## EuO (space group Fm-3m)
r2SCAN+D3 results
formation energy: -3.10 eV/atom
lab value: formation enthalpy -592 kJ/mol (298 K)

## LaSbS2Br2 (space group P21/c, #14)
MS2 results
cell volume per atom: 28.9 Å3/atom
lab value: volume 28.48 Å³/atom (diffraction)

## lead hafnium oxide (space group Pbam, #55)
vdW-DF-cx results
formation energy: -2.64 eV/atom

## ScCo2 (space group Fd-3m)
r2SCAN+rVV10 results
magnetic moment per atom: 0.69 Bohr magnetons per atom

## V2ZnBa2O8 (space group P21/c, #14)
DFT-r2SCAN results
cell volume per atom: 15.2 Å3/atom
lab value: volume 15.12 Å³/atom (diffraction)

## MoI2 (space group Cmce)
B3LYP results
remark: it relaxed far from the starting structure
formation energy: -0.50 eV/atom
lab value: formation enthalpy -105 kJ/mol, or -0.363 eV/atom

## Ti4CdCu3O12 (space group Im-3, #204)
HSE06+D3 results
cell volume per atom: 9.8 Å3/atom
lab value: volume 10.09 Å³/atom (diffraction)

## Al2Co3Si3O12 (space group Ia-3d, #230)
r2SCANh results
remark: in its own antiferromagnetic order
magnetic moment per atom: 0.00 Bohr magnetons per atom

## Cd4As2I3 (space group Pa-3)
B3LYP results
calculated lowest direct bandgap: 2.05 eV

## TiMn2 (space group P63/mmc)
DFT-PBE results
formation energy: -0.26 eV/atom
lab value: formation enthalpy -87 kJ/mol (give or take 0.023, at 298 K, by drop calorimetry)

## Ru2Si3 (space group Pbcn)
PBE+D3 results
cell parameter a: 11.003 Å
unit cell dimension b: 8.934 Å
c-axis length: 5.511 Å
lab value: a = 10.991, b = 8.905, c = 5.495 Å (diffraction, on the paper's own axes)

## rhombohedral Sb (space group R-3m)
DFT-r2SCAN results
stiffness matrix element C33: 31.6 GPa
stiffness matrix element C44: 30.1 GPa
stiffness matrix element C66: 35.6 GPa
lab value: C33 44.6 GPa (single crystal, 298 K), C44 39.3 GPa (single crystal, 295 K), C66 34.2 GPa (single crystal, ultrasonic pulse echo)

## CaAlSiN3 (space group Cc), on the r2SCAN structure
DFT-HSE06 results
calculated energy gap: 4.73 eV
lab value: CaAlSiN3 (Cmc21): optical gap 5.3 eV (powder, absorption edge, approximate, diffuse reflection)

## thallous telluride (space group C2/c, #15)
HSE06+D3 results
formation energy: -0.30 eV/atom
lab value: formation enthalpy -19.2 kcal/mol (298 K)

## CaMn2O4 (space group Pbcm)
DFT-HSE06 results
cell volume per atom: 10.9 Å3/atom
lab value: volume 10.64 Å³/atom (2 K, diffraction)

## cubic chromium(III) nitride, using the r²SCAN-relaxed structure
DFT-HSE06 results
calculated energy gap: 1.49 eV

## perovskite neodymium scandium oxide
DFT-r2SCAN results
static relative permittivity: 24.2
lab value: static permittivity 24.6 (capacitance at room temperature)

## Cu4KAsS4 (space group P21, #4)
optB86b-vdW results
cell volume per atom: 19.2 Å3/atom
lab value: volume 19.65 Å³/atom (293 K, diffraction)

## indium monobromide (space group Cmcm, #63)
HSEsol results
calculated lowest direct bandgap: 1.58 eV
lab value: smallest direct gap 2.33 eV (2 K, polarised reflection)

## Ag5IO6 (space group R-3c)
r2SCAN0 results
cell parameter a: 5.903 Å
c-axis length: 32.234 Å
lab value: a = 5.937, c = 32.147 Å (diffraction)

## Sn2ZnNa2S6 (space group Fdd2, #43)
vdW-DF-cx results
cell volume per atom: 25.2 Å3/atom
lab value: volume 25.28 Å³/atom (293 K, diffraction)

## pyrite FeS2 (space group Pa-3)
revPBE+D3 results
local spin moment on Fe: 0.00 μ_B

## RbFeMo2O8 (space group P-3m1)
DFT-PBEsol results
cell parameter a: 5.692 Å
c-axis length: 7.459 Å
lab value: a = 5.69, c = 7.48 Å

## hexagonal close-packed technetium
optB86b-vdW results
cell parameter a: 2.739 Å
c-axis length: 4.381 Å
lab value: a = 2.735, c = 4.388 Å (hcp)